Compound & Space group & System & lab value & Theory & Result \\
\hline
Re2VTi & Fm-3m & - & - & r2SCAN & bulk modulus 273 GPa \\
La3Pt4 & R-3 & - & superconducting temperature = 0.51 K (at the onset of shielding, by AC susceptibility, on a polycrystal) & anisotropic Eliashberg theory in r2SCAN & anisotropic Migdal–Eliashberg critical temperature Tc calculated with r²SCAN 0.4 K \\
Hf3CaS6 & C2/m & wavelength: 633, thickness: 10 & - & PBEsol, from the optical spectrum & Drude plasma frequency 3.86 eV \\
ordered SnSe0.5S0.5 & Pmc2_1 & - & - & r2SCAN+rVV10 & magnetic moment per atom 0.0 μB per atom \\
ZnN2O2F4 & C2/m & - & - & HSE06+D3 & formation energy -1.1 eV/atom \\
CsSnTeF & P4mm & - & - & r2SCAN+rVV10 & magnetic moment per atom 0.0 μB per atom \\
Al6Ca3N8 & Pbam & - & - & r2SCAN with the gap of HSE06, with independent particles & extinction coefficient k of the film at 193 nm 0.88; n_film(193 nm) 2.62 \\
AgBSe2 & Pna2_1 & - & - & r2SCAN & calculated energy band gap 2.1 eV \\
cubic boron arsenide & - & - & volume = 13.63 Å³/atom (diffraction) & r2SCAN+rVV10 & volume per atom 14 Å³ per atom \\
Ti3Tb4O12 & P-1 & - & - & r2SCAN & mass per unit volume 7.50 g/cm^3; decomposition energy ΔEd (compound minus competing phases) 45 meV per atom \\
SrLi2SiTe4 & P3_121 & - & - & r2SCAN+rVV10 & shear elastic modulus 13 GPa; elastic modulus 34 GPa \\
PbMg2As2 & Pnma & - & - & Boltzmann equation in r2SCAN+rVV10 & coherence fraction κC/(κP + κC) at 300 K from r2SCAN BTE calculations 8.00 %; highest-to-lowest directional ratio of lattice thermal conductivity κl at 300 K obtained by solving the BTE with r2SCAN force constants 2.32; worst-direction phonon thermal conductivity kph at 300 K (Boltzmann transport, r2SCAN) 1.09 W/mK; r2SCAN Boltzmann-equation mean phonon linewidth relative to frequency at 300 K 2.50 %; direction-averaged lattice thermal conductivity κL at 300 K from dispersion-corrected r2SCAN 1.65 W/mK \\
Fe8Co3Ni & P4/mmm & (112) surface & - & r2SCAN & specific surface energy 2.7 J m⁻² \\
WCs2O2F4 & Cm & - & - & r2SCAN & mass per unit volume 5.38 g/cm^3; decomposition energy ΔEd (compound minus competing phases) -76 meV per atom; cohesion energy 4.97 eV/atom \\
TlBi3Te2 & P-3m1 & - & - & r2SCAN+rVV10 & mass per unit volume 8.81 g/cm^3; cohesion energy 2.66 eV/atom \\
KBa2CrNbReO9 & P3m1 & - & - & r2SCAN & shear elastic modulus 107 GPa; elastic modulus 267 GPa \\